Calculated properties

GaInO3 (space group Cm) by PBE0@PBE -> calculated lowest direct band-gap energy E_dir 3.836 eV [measured: GaInO3 (β-Ga2O3 type, C2/m): band gap = 3.3 eV (approximate)]
Ru2NbCN2 (space group Pm) by rVV10 -> ΔH_f 0.06 eV/atom
zinc-blende SiGe (space group F-43m) by PBEsol -> volume 21.3 Å³ per atom
Zn3MgO4 (space group P3m1), under biaxial strain of +1.2% in the (0001) plane by PET-OMAD-S+D3(BJ) (machine-learned potential) -> volume 11.7 Å³ per atom
GeSi2O6 (space group C2), -3% uniaxial strain along [100] by rigid-ion Morse (force field) -> strain energy per atom 2.226 meV per atom, stress along the uniaxial loading direction (positive for tension) -1.695 GPa
Mg2CdZnO4 (space group P3m1), +1.2% biaxial strain in the (11-20) plane by PBE -> a-axis length 3.388 angstrom, cell parameter along the c axis 11.03 angstrom, calculated density 4.454 g/cm³, average nearest-neighbor distance ⟨d_NN⟩ 2.024 angstrom, shortest Cd–neighbor distance in the first coordination shell 2.177 angstrom, maximum first-shell bond length around cadmium 2.266 angstrom
Zr2N2O (space group I4/mmm) by PET-MAD-S 1.6 (machine-learned potential) -> volume 17.8 Å³ per atom
SrSbP (space group P4/nmm), +2.4% (001) biaxial strain, out-of-plane dimension fixed by PBE+D3 (remark: doubtful: the k-mesh, or the interpolation on it, may be too coarse) -> N(E) within ~0.2 eV of E_F 0.117 states/eV per atom
PtReS4 (space group P2/m) by r2SCAN -> N(E) within ~0.2 eV of E_F 0.497 states/eV per atom
delafossite CoPtO2, under biaxial strain of -0.75% in the (11-20) plane by PBEsol (remark: doubtful) -> N(E) within ~0.2 eV of E_F 0.146 states/eV per atom
TiGe2O6 (space group C2) by PET-MAD-S 1.6 (machine-learned potential) -> volume 15.2 Å³ per atom
CdBi2 (space group I4/mmm) by PBE+D3(BJ) (remark: without LO-TO splitting) -> highest optical phonon frequency at Γ 99 cm^-1
NbZr2HfO8 (space group Pmm2) by PBE (remark: doubtful) -> N(E) within ~0.4 eV of E_F 0.257 states/eV per atom
AlOCl (space group Pmmn), +2% uniaxial strain along [100], other dimensions held by PBE+D3(BJ) (remark: without LO-TO splitting) -> highest optical phonon frequency at Γ 783 cm^-1
MgCd4ZnS6 (space group P3m1), -2.4% biaxial strain in the (10-10) plane by vdW-DF2 -> calculated lowest direct band-gap energy E_dir 1.456 eV
Bi2As2Se3Te3 (space group Cm) by PET-OMat-S+D3(BJ) (machine-learned potential) -> volume 28.3 Å³ per atom
InAg (space group P3m1) by MACE-MPA-0 (machine-learned potential) -> volume 21.6 Å³ per atom
AgAuCu2 (space group Pmm2), under biaxial strain of -1% in the (001) plane by PBE+D3 -> N(E) within ~0.2 eV of E_F 0.276 states/eV per atom, average Fermi velocity 9.591 10⁵ m/s
CuBaP (space group P6_3/mmc), constrained to the SrCuP lattice by PBEsol (remark: doubtful) -> N(E) within ~0.2 eV of E_F 0.080 states/eV per atom
Ge3Si3N8 (space group Cc), under biaxial strain of +1.5% in the (001) plane by PBE -> volume 12.0 Å³ per atom
ZrHgO2Se (space group P4/mmm) by LDA -> volume 17.7 Å³ per atom
aluminum antimonide (AlSb) (space group P4/mmm) by PBE -> N(E) within ~0.2 eV of E_F 0.530 states/eV per atom, average Fermi velocity 12.97 10⁵ m/s
CoMoSi2 (space group P4/mmm) by r2SCAN -> N(E) within ~0.2 eV of E_F 0.706 states/eV per atom, average Fermi velocity 3.726 10⁵ m/s
Hf3ZrO8 (space group P-43m) by PBE -> ΔH_f -3.47 eV/atom
HfZrN2 (space group P4/mmm) by RPBE -> ΔH_f -1.54 eV/atom
Sb2Se2Te (space group R-3m) by PBE+D3(BJ) -> volume 27.9 Å³ per atom [measured: Sb2Se2Te (R3m): volume = 28.79 Å³/atom (diffraction)]
PtRuGeSi (space group P2_1) by PBE -> volume 14.4 Å³ per atom
WGeSi (space group Cm) by PET-OMAD-S (machine-learned potential) -> ΔH_f -0.22 eV/atom
lutetium niobate (LuNbO4) (space group P-4m2) by GW (G₀W₀@PBE) (remark: doubtful: the step to a band edge, which was taken from another method's bands, may not hold here) -> calculated band gap E_g 1.19 eV
Mn6InSn (space group P-6m2) by PET-OMat-S (machine-learned potential) (remark: not the ground state) -> elastic constant C44 52.07 GPa, isotropic Poisson ratio (VRH) 0.284, polycrystalline P-wave velocity 4.657 km s⁻¹, polycrystalline transverse sound velocity 2.557 km s⁻¹, elastic Debye temperature θ_D 351.4 K
Pb2SSe (space group R-3m), initially R-3m by BLYP -> volume 31.0 Å³ per atom
L12 Ni3Fe (space group Pm-3m), +3% biaxial strain in the (001) plane by LAK -> calculated band gap E_g 0.00 eV